Computed values

Compound & Symmetry & Case & Theory & Remark & Result & experimental value \\
\hline
TiNb$_{2}$Sn & Ama2 & - & SevenNet-0 (machine-learned potential) & - & volume 18.6 Å³/atom & - \\
SrPtAs$_{2}$ & P2/m & - & PET-OMAD-S (machine-learned potential) & - & shear modulus (Hill average) 26.69 GPa; Young's modulus (Hill average) 69.97 GPa; Poisson's ratio (Hill average) 0.311; longitudinal speed of sound in a polycrystal 3.540 km/s; transverse speed of sound in a polycrystal 1.854 km/s; elastic Debye temperature 216.7 K & - \\
In3GaP3Sb & Pm & - & r2SCAN+SOC & - & calculated band gap 0.00 eV & - \\
Hg$_{3}$S$_{2}$Se & Cmc2$_{1}$ & - & Stillinger-Weber (force field) & - & lowest optical phonon at the zone centre (negative if imaginary) 51.17 cm⁻¹ & - \\
CrTi$_{2}$SiC$_{4}$ & P3m1 & - & PET-OMat-S (machine-learned potential) & without LO-TO splitting & highest zone-center phonon frequency 754 cm-1 & - \\
Cu3Sn4 & C2/m & +1.12% shear strain between [100] and [010] & r²SCAN & without LO-TO splitting & highest zone-center phonon frequency 184 cm-1 & - \\
Mo$_{2}$Co$_{3}$Cu & P$\bar{6}$m2 & - & EAM (force field) & - & elastic constant C44 34.70 GPa; Poisson's ratio (Hill average) 0.445; longitudinal speed of sound in a polycrystal 4.111 km/s; transverse speed of sound in a polycrystal 1.299 km/s; elastic Debye temperature 186.1 K & - \\
wurtzite indium phosphide & P6$_{3}$mc & -4.5% biaxial (10$\bar{1}$0) strain at constant perpendicular cell length & TASK & - & calculated smallest direct gap 1.861 eV & InP (P63mc): band gap 1.42 eV (nanostructure, 300 K, photoluminescence) \\
Ba$_{2}$Zn$_{2}$OSe$_{2}$F$_{2}$ & I4/mmm & - & r²SCAN & - & lowest optical phonon at the zone centre (negative if imaginary) 35.38 cm⁻¹ & - \\
TiSnS$_{4}$ & P3m1 & biaxially strained by -1% in the (0001) plane & r2SCAN+rVV10 & - & volume 21.2 Å³/atom & - \\
ordered Zr$_{0.5}$Ti$_{0.5}$NiGe$_{2}$ & P4mm & - & PBEsol & - & lowest optical phonon at the zone centre (negative if imaginary) 96.39 cm⁻¹ & - \\
ordered Cs$_{1.5}$Rb$_{0.5}$AuAs & Pm & - & HSE06 & - & calculated smallest direct gap 1.500 eV & - \\
SrMgZn2Ge2 & P-3m1 & -0.8% biaxial strain in the (0001) plane & r²SCAN & - & density of states within about 0.2 eV of the Fermi level 0.114 states/eV per atom; energy relative to the unstrained cell 1.452 meV/atom; mean in-plane stress, positive in tension -1.417 GPa & - \\
LaCo2BSi & I4mm & - & r²SCAN & - & calculated band gap 0.00 eV & - \\
Cd4Zn3S6Se & R3m & at 2 GPa & r²SCAN & without LO-TO splitting & highest zone-center phonon frequency 347 cm-1 & - \\
GaAl$_{5}$PAs$_{5}$ & P3m1 & biaxially strained by -1.2% in the (0001) plane & r²SCAN & - & volume 22.0 Å³/atom & - \\
MoGe & Cmcm & lattice parameters set to MoSi values & HSE06 & - & density of states within about 0.2 eV of the Fermi level 0.359 states/eV per atom; mean Fermi velocity 4.416 10⁵ m/s & - \\
HgBe3S2Se2 & Pmm2 & - & PBEsol & - & volume 17.9 Å³/atom & - \\
ordered Ga$_{0.2}$Al$_{0.8}$Sb & I$\bar{4}$ & - & r²SCAN & doubtful & mean electron effective mass 0.29 m_e & - \\
Sc3CoPd2 & P4/mmm & - & HSE06 & - & formation energy -0.90 eV/atom & - \\
HgBeZnTe$_{3}$ & P3m1 & - & PBEsol & without LO-TO splitting & highest zone-center phonon frequency 465 cm-1 & - \\
Mo3S3Se2Te & P3m1 & - & rVV10 & - & volume 20.6 Å³/atom & - \\
LaCo$_{2}$Sb$_{2}$ & Fmmm & - & r²SCAN & - & density of states within about 0.4 eV of the Fermi level 0.467 states/eV per atom; spin polarisation near the Fermi level -17.97 %; highest zone-centre vibration of the computed cell 245.8 cm⁻¹; largest spin moment on one atom 1.092 μB & - \\
Zn$_{2}$GaNO$_{2}$ & Cmc2$_{1}$ & - & PBE0 & - & volume 11.8 Å³/atom & - \\